r²SCAN+rVV10 run on Ga14Se19 [C2] finished: V/N = 25.0 Å^3/atom
r²SCAN+D4 run on Li14Pt5B10C10 [P3m1] finished: V/N = 9.0 Å^3/atom
r²SCAN run on stannous phosphite [#12] finished: V/N = 16.5 Å^3/atom [experiment: SnHPO3 (Cc): volume 14.62 Å³/atom (295 K, diffraction)]
r²SCAN run on Y7ThN8 [P4/mmm] finished: V/N = 15.0 Å^3/atom
r²SCAN run on Ni₂₆Pt₄Au₂GaGe₃₀B [#6] finished: V/N = 13.9 Å^3/atom
r²SCAN run on ZrGaAl [Cmmm] finished: V/N = 17.7 Å^3/atom
r²SCAN+rVV10 run on cadmium aluminum sulfide [#164] finished: V/N = 21.3 Å^3/atom [experiment: CdAl2S4 (I-4): volume 22.82 Å³/atom (diffraction)]
r²SCAN run on palladium phosphide sulfide [#60] finished: V/N = 18.7 Å^3/atom
r²SCAN run on TaRu4Al3 [P4/mmm] finished: V/N = 13.9 Å^3/atom
HSE run on cubic BaSnO3 [Pm-3m] finished: V/N = 14.0 Å^3/atom [experiment: volume 13.87 Å³/atom (diffraction)]
r²SCAN run on NaMoNi4Cu2 [I-4m2] finished: V/N = 14.6 Å^3/atom
HSE run on CuNiF₆ [#2] finished: V/N = 11.2 Å^3/atom
HSE run on MgBeTe₂ [#33] finished: V/N = 27.6 Å^3/atom
r²SCAN run on YbCo₂Si₂ [#139] finished: V/N = 14.3 Å^3/atom
r²SCAN+rVV10 run on MgRu₃Os₃Al₂Si₇ [#2] finished: V/N = 14.0 Å^3/atom
r²SCAN run on Zn₂Ti₃Nb₂N₄ [#166] finished: V/N = 11.7 Å^3/atom
r²SCAN run on LaAlN₂ [#14] finished: V/N = 14.7 Å^3/atom
r²SCAN+rVV10 run on OsAs₄ [#14] finished: V/N = 18.7 Å^3/atom
HSE06+D3 run on LiTaS₂ [#160] finished: V/N = 14.6 Å^3/atom
r²SCAN+rVV10 run on VMnP [#129] finished: V/N = 12.1 Å^3/atom
r²SCAN+rVV10 run on CdIn2SnN4 [Pc] finished: V/N = 15.5 Å^3/atom
r²SCAN run on Ga₇Al₉SiAs₁₅ [#160] finished: V/N = 22.8 Å^3/atom
r²SCAN+U run on CuFe₇Zr₈F₄₈ [#12] finished: V/N = 16.1 Å^3/atom
r²SCAN run on Mg₃ZnO₄ [#217] finished: V/N = 9.4 Å^3/atom